First-principles data

With r²SCAN+rVV10, we obtain for the (211) surface plane of calcium hexaboride (space group Pm-3m) an E_vac − EF of 4.21 eV. Experiment gives CaB6 (Pm-3m) a work function of 2.95 eV (polycrystal, thermionic emission).